Calculated properties

(11-20) PbSiC<sub>2</sub> surface (space group #156), thickness t = 3.4 Å by rSCAN -> electron affinity 4.27 eV
MgZn<sub>2</sub>O<sub>3</sub> (space group #8) by SevenNet-l3i5 (machine-learned potential) -> average volume per atom 12.3 Å3/atom
BaBi<sub>2</sub>O<sub>4</sub>, sheet by SevenNet-l3i5 (machine-learned potential) -> formation energy from the elements -1.70 eV atom⁻¹
Ga<sub>2</sub>TeSe (space group #156) by HSEsol -> calculated E<sub>gap</sub> 0.87 eV; vs experimental value: GaTe0.5Se0.5 (alloy, monoclinic, C2/m): band gap 1.8 eV (nanostructure, photoluminescence)
GeSb<sub>2</sub>STe<sub>3</sub> (space group #160), sheet, 1-layer-thick film by PET-OMat-S (machine-learned potential) (remark: doubtful: it includes the strain energy of another functional's geometry) -> formation energy from the elements -0.10 eV atom⁻¹
β-PbO (space group #57), sheet, layer count 2 by DFT-LDA -> cleaving energy 0.27 J/m^2
AgTa<sub>2</sub>Sb<sub>3</sub> (space group #115), point defect Hg<sub>Ag</sub>, 1/4 substitution by DFT (PBEsol) -> near-Fermi-level density of states (DOS, window half-width ≈ 0.4 eV) 0.447 states/eV per atom
Se3S5 (space group I4/mmm) by DFT (PBE) -> formation energy from the elements 0.45 eV atom⁻¹
(10-10) 2H-ZnS surface, thickness t = 6.6 Å by DFT (PBEsol) -> electron affinity 3.59 eV; vs experimental value: ZnS (phase not stated): electron affinity 3.9 eV (300 K)
(010) GaAl<sub>2</sub>P<sub>3</sub> surface (space group #44), thickness t = 11.6 Å by PBE+D3(BJ) -> calculated E<sub>gap</sub> 1.26 eV
Janus SnSSe by rev-vdW-DF2 -> electron effective mass 0.32 mₑ
Y6GaBCPb (space group P4mm) by DFT (PBE) (remark: doubtful: it includes the strain energy of another functional's geometry) -> formation energy from the elements -0.46 eV atom⁻¹
ZrTiSi2 (space group Pmc21), (010) surface, 5.1 Å film by DFT (PBEsol) -> near-Fermi-level density of states (DOS, window half-width ≈ 0.2 eV) 1.177 states/eV per atom
Li5Mg (space group P-62m), (10-10) surface, 4.6 Å film by DFT (PBEsol) -> mean NN distance 2.980 Å, vertical distance between the film's topmost and bottommost nuclei 3.248 Å, min. internuclear distance 2.972 Å
Hf3ZrSe6S2, sheet by r2SCAN meta-GGA -> ionization energy 6.06 eV
LaLuY2N3F3 (space group Pm) by DFT (PBE) -> formation energy from the elements -2.49 eV atom⁻¹
Sb<sub>2</sub>Te<sub>3</sub> (space group #62), sheet, layer count 2 by PET-OMat-S+D3(BJ) (machine-learned potential) -> cleaving energy 0.53 J/m^2
Ta<sub>3</sub>Mo<sub>3</sub>Al<sub>2</sub>C<sub>4</sub> (space group #156) by DFT (PBEsol) -> lattice constant a 3.054 Å, lattice parameter c 18.79 Å
ZrGeO4 (space group Cmmm), (010) surface, 13.5 Å film by DFT (PBE) -> ionization energy 7.33 eV
(010) IrNiGe<sub>2</sub> surface (space group #11), thickness t = 7.2 Å by r2SCAN meta-GGA -> near-Fermi-level density of states (DOS, window half-width ≈ 0.2 eV) 0.520 states/eV per atom
(010) marcasite-type RuSb<sub>2</sub> surface (space group #58), thickness t = 16.7 Å by PET-MAD-S 1.6 (machine-learned potential) -> surface energy 1.26 J/m^2
BaMn2Sb2 (space group I4/mmm), Sr substituting for Ba, 1 in 5 by DFT (PBEsol) -> maximum site-projected spin moment 3.519 μ_B
tetragonal BaFe2As2 (space group I4/mmm), (100) surface, 11.7 Å film by DFT (PBE) (remark: doubtful) -> electron work function 3.73 eV; vs experimental value: BaFe2As2 (122-type iron arsenide, I4/mmm): work function 1.8 eV ((001) face, photoemission spectroscopy)
(0001) hexagonal close-packed Ni surface, thickness t = 14.1 Å by r2SCAN meta-GGA (remark: doubtful: it includes the strain energy of another functional's geometry) -> surface energy 2.05 J/m^2; vs experimental value: Ni (Fm-3m): mean surface energy 1.82 J/m²